Simulation summary

Calculations on Nd2Rh2Al (C2/c) with r2SCAN meta-GGA yield a heat of formation of -0.83 eV/atom. With r²SCAN+rVV10, we obtain for monoclinic Sc$_{5}$SiTe$_{5}$ (C2/m, no. 12) a heat of formation of -1.31 eV/atom. With r²SCAN+rVV10, we obtain for monoclinic Bi$_{7}$LaSe$_{12}$ (P2$_{1}$/m, no. 11) a heat of formation of -0.66 eV/atom. Calculations on L10 CdPd with r2SCAN meta-GGA yield a heat of formation of -0.46 eV/atom. Calculations on rhombohedral Au$_{2}$CW$_{2}$ (R-3m, no. 166) with r2SCAN meta-GGA yield a heat of formation of 0.12 eV/atom. Calculations on LaLuSe3 (Cmcm) with r²SCAN+rVV10 yield a heat of formation of -2.25 eV/atom. With r2SCAN meta-GGA, we obtain for cubic B$_{3}$In$_{4}$Mn$_{12}$ (Im-3m, no. 229) a heat of formation of -0.11 eV/atom. With r²SCAN+rVV10, we obtain for tetragonal Na$_{3}$Se$_{4}$Ta (P-42$_{1}$c, no. 114) a heat of formation of -1.16 eV/atom. Calculations on monoclinic HfMgN$_{6}$Zr$_{4}$ (C2/m, no. 12) with r2SCAN meta-GGA yield a heat of formation of -1.84 eV/atom. With HSEsol, we obtain for monoclinic AgKMgO$_{4}$Sn (P2$_{1}$/c, no. 14) a heat of formation of -1.71 eV/atom. Calculations on hexagonal N$_{3}$Nb$_{2}$Ta (P6$_{3}$/mmc, no. 194) with r2SCAN meta-GGA yield a heat of formation of -1.33 eV/atom. With PBE0, we obtain for CeTi2O6 (C2/m) a heat of formation of -3.32 eV/atom. Measurements on CeTi2O6 (C2/m) find a formation enthalpy of -2949 kJ/mol (298 K, oxide melt drop solution calorimetry).